Simulation summary

| Formula | Space group | Case | Method | Remark | Result | measured |
|---|---|---|---|---|---|---|
| BaBi2Al2O7 | R32 | -0.75% biaxial strain in the (0001) plane | MACE-MPA-0 (machine-learned potential) | - | strain energy Es 0.814 meV/atom; direction-averaged in-plane stress σip (positive for tension) -0.933 GPa | - |
| ordered Cd0.75Zn0.25S0.25Te0.75 | P3m1 | - | HISS+SOC | - | calculated smallest valence-to-conduction band gap at the same k-point 1.189 eV; directionally averaged hole effective mass (harmonic mean) 0.254 m0 | - |
| Rb2SrCd2S4 | C2/m | - | PBEsol | - | bulk modulus B 26 GPa | - |
| bismuth oxysulfide | Pnnm | at 16 GPa | r2SCAN | - | a-axis lattice constant 3.700 angstrom; b-axis length 11.39 angstrom; c-axis length 3.700 angstrom; density 10.27 g/cm³; mean nearest-neighbor separation 2.406 angstrom; shortest bond length from S to its first coordination sphere 3.055 angstrom | Bi2O2S (Pnnm): a = 3.874 Å (X-ray diffraction, on the paper's own axes) |
| ordered Cd0.75Hg0.25S0.25Se0.25Te0.5 | Amm2 | - | PBEsol | - | V/N 30.3 Å³ per atom | - |
| Ti2BC | Amm2 | - | LDA | - | V/N 9.4 Å³ per atom | - |
| La2YSnN | P4/mmm | - | AM05 | - | density of electronic states g(E) within roughly 0.2 eV on either side of the Fermi level 0.682 states/eV per atom | - |
| YPb2 | Cmcm | +1.5% biaxial strain in the (100) plane | PBEsol | without LO-TO splitting | highest phonon wavenumber at q = 0 (without LO–TO splitting) 149 cm-1 | - |
| Mo2Ge | I4/mmm | - | PBEsol | - | V/N 14.8 Å³ per atom | - |
| Ca3Mg2Cu2As4 | P-3m1 | - | HSE06 | without LO-TO splitting | highest phonon wavenumber at q = 0 (without LO–TO splitting) 299 cm-1 | - |
| ordered In0.75Ga0.25Sb | I-42m | - | r2SCAN | - | minimum optical phonon frequency ω_min at the Γ point (imaginary modes negative) 44.07 cm-1; average lattice thermal conductivity at 300 K 12.40 W m⁻¹ K⁻¹; 300 K lattice thermal conductivity (LTC) transverse to the c axis 12.66 W m⁻¹ K⁻¹; phonon thermal conductivity along the c-axis at 300 K 11.90 W m⁻¹ K⁻¹; κl,avg (300 K, no isotope scattering) 12.47 W m⁻¹ K⁻¹ | - |
| TlCdFBr2 | P2_1/m | - | r²SCAN+rVV10 | - | CBM effective mass 0.51 m0 | - |
| SrAgO2 | C2/m | - | PBEsol | - | formation energy from the elements -1.54 eV per atom | - |
| SrCu2O2 | I4_1/amd | - | r²SCAN+rVV10 | - | formation energy from the elements -1.55 eV per atom | - |
| Cd3PbSe4 | Pmmm | - | HSE06 | without LO-TO splitting | highest phonon wavenumber at q = 0 (without LO–TO splitting) 165 cm-1 | - |
| CoCu2In2 | P3m1 | at 16 GPa | WC | - | magnetic moment 0.00 Bohr magnetons per atom | - |
| TiTaW4 | Cmmm | - | r2SCAN | - | electron-phonon coupling constant λ 0.373; average distance an electron travels between collisions at 300 K 10.68 nm | - |
| TiNiIn | P6_3/mmc | on the lattice of TiPtIn | r2SCAN | - | magnetic moment 0.29 Bohr magnetons per atom | - |
| Li4BaN2 | I4_1/amd | - | HSE06 | - | calculated smallest valence-to-conduction band gap at the same k-point 1.959 eV | - |
| TiNbRu2 | P4/mmm | +2.4% shear strain between [100] and [001] | HSE06 | - | calculated E_gap 0.00 eV | - |
| K2MoOBr5 | I4mm | - | DD-PBE0 | - | calculated E_gap 3.40 eV | - |
| MgHf2Au3 | P4/mmm | at 7.5 GPa | HSE06 | - | V/N 17.8 Å³ per atom | - |
| Sr3BiBr3 | Pm-3m | - | SG4 | - | static dielectric constant 12.3 | - |
| pseudobrookite-type aluminum titanate | - | -2% uniaxial strain along [001] | PBEsol | - | strain energy Es 3.215 meV/atom; uniaxial stress (tension positive) -5.203 GPa | - |